rock-salt CrN by WC (remark: not the ground state) -> magnetic moment 0.99 μB/atom
Bi1 Na1 Y1 (space group I4/mmm), ε_biax = -4.5% in the (001) plane, all other strains zero by DFT (PBE) -> mean distance to the nearest neighbour 3.091 Å, shortest distance from Bi to its first shell of neighbours 3.122 Å, longest distance from Bi to its first shell of neighbours 3.260 Å
Ge4 Nb1 Ti1 (space group F222), P = 20 GPa by DFT (PBEsol) -> volume 14.0 Å³/atom
Al3 In1 O6 (space group Cm), ε_biax = -2.25% in the (100) plane, all other strains zero by DFT (PBEsol) -> calculated smallest direct gap 3.723 eV
RbO4I (space group F-43m) by AM05 -> formation energy -0.40 eV/atom
B1 Sb2 Sc1 (space group P3m1) by MACE-MPA-0 (machine-learned potential) (remark: doubtful: it relaxed to a cell whose proportions differ from the given one's by over 8%; without LO-TO splitting) -> highest zone-center phonon 445 cm-1
Se1 Sn1, 2D form by DFT (PBE) -> ionization potential 4.36 eV
Au1 O2 Pb1 (space group P6₃/mmc) by DFT (PBE) -> density of states within about 0.2 eV of the Fermi level 0.369 states/eV per atom
zinc-blende AlAs (space group F-43m), uniaxial strain ε = -2.4% along [001] by DFT (PBE) -> electron effective mass 0.34 m_e [observed: unstrained AlAs (zincblende, F-43m): electron mass 0.35 m_e (X minimum)]
Hg1 Se1 Te1 Zn1 (space group Pmm2), ε_biax = +1% in the (100) plane, all other strains zero by r2SCAN meta-GGA -> calculated band gap 0.00 eV
Al2 C4 Ta3 Ti3 (space group P-3m1), under biaxial strain of -1.2% in the (0001) plane by DFT (PBE) -> density of states within about 0.4 eV of the Fermi level 0.285 states/eV per atom, energy relative to the unstrained cell 5.339 meV/atom, mean in-plane stress, positive in tension -5.367 GPa
Pb2HfVO6 (space group P4mm) by r2SCAN meta-GGA -> magnetic moment 0.00 μB/atom
GaSb-I by PET-OMAD-S (machine-learned potential) -> Vickers hardness (empirical estimate) 3.932 GPa, longitudinal speed of sound in a polycrystal 3.851 km/s, transverse speed of sound in a polycrystal 2.161 km/s, elastic Debye temperature 234.4 K [observed: Knoop hardness 4.48 GPa (sphalerite, varies by 0.27 GPa with indenter orientation), longitudinal speed of sound 4.3 km/s, transverse speed of sound 2.52 km/s, Debye temperature 266 K (zincblende, 300 K)]
Sn2W2Se5Te3 (space group P3m1) by LDA+SOC -> density of states within about 0.4 eV of the Fermi level 0.338 states/eV per atom
Hf1 N2 Ti1 (space group P4/nmm) by revPBE -> density of states within about 0.2 eV of the Fermi level 0.403 states/eV per atom
Ga1 In1 K2 Se4 (space group I-42m) by MACE-MPA-0 (machine-learned potential) -> lowest optical phonon at the zone centre (negative if imaginary) 35.71 cm⁻¹
Mo3 Re1 S8 (space group Pmm2) by GFN1-xTB (tight binding) (remark: doubtful: it relaxed to a cell whose proportions differ from the given one's by over 8%) -> bulk modulus 52 GPa
Au2 Fe1 Ni1 (space group P4/mmm) by DFT (PBE) (remark: not the ground state) -> density 14.19 g/cm³, mean distance to the nearest neighbour 2.722 Å, lattice constant a 4.037 Å, lattice constant c 3.653 Å, mean distance from the Au site to its 12 nearest neighbours 2.766 Å
Ga8Se7S (space group P3m1), +1% biaxial strain in the (0001) plane, other dimensions held by PBE+D3(BJ) -> energy relative to the unstrained cell 1.480 meV/atom, mean in-plane stress, positive in tension 1.139 GPa
hexagonal BN, +1.6% [11-20] uniaxial strain, lateral dimensions fixed by DFT-LDA -> energy relative to the unstrained cell 6.272 meV/atom, uniaxial stress, positive in tension 14.53 GPa
anatase-type ZrO2 (space group I41/amd) by rigid-ion Morse (force field) -> volume 14.2 Å³/atom [observed: ZrO2 (P21/c): volume 11.88 Å³/atom (diffraction)]
rutile VO₂ (space group P4₂/mnm) by DFT (PBE) (remark: without LO-TO splitting) -> highest zone-center phonon 660 cm-1 [observed: VO2 (low-temperature phase, P21/c): highest zone-centre phonon 710 cm⁻¹ (infrared-active, E perpendicular to a_m, infrared spectroscopy)]
orthorhombic perovskite YScO₃, under biaxial strain of +1.5% in the (001) plane by DFT (PBE) -> longest distance from O to its first shell of neighbours 2.538 Å, strain normal to the (001) plane -1.166 %
Bi1 Li2 Nb1 O6 (space group R-3), under biaxial strain of +0.75% in the (0001) plane by SCAN -> hole mass (harmonic mean over directions) 2.143 m_e